DFT results

ZnBe3Se4 (Pmn21, #31); r²SCAN+rVV10; density ρ 4.63 g/cm^3; ΔE vs. competing phases 15 meV/atom; E_coh per atom 3.92 eV/atom
EuAg2SnSe4 (I222, #23); r²SCAN+rVV10; average volume per atom 25.9 A^3/atom
GdCu2 (P6/mmm, #191); GGA-PBE; largest local moment 6.99 μ_B; magnetic polarization J 0.00 T; abs((N_↑ − N_↓)/(N_↑ + N_↓)) at EF 0.0 %; FM stabilisation energy against the most favourable competing order -8 meV per magnetic atom
NaCrF3 (C2/c, #15); r²SCAN+rVV10; average volume per atom 12.8 A^3/atom
NiAs-type VP; GGA-PBE; G 108 GPa; modulus of elasticity 267 GPa
LiBe2P2N5 (Cmc21, #36); r²SCAN; formation energy per atom -1.06 eV/atom
MoKrCl3 (P63/mmc, #194); HSE; calculated band gap Eg 3.06 eV
BiSCl (Pnma, #62); GGA-PBE; average volume per atom 30.0 A^3/atom; vs expt.: volume = 25.33 Å³/atom (diffraction)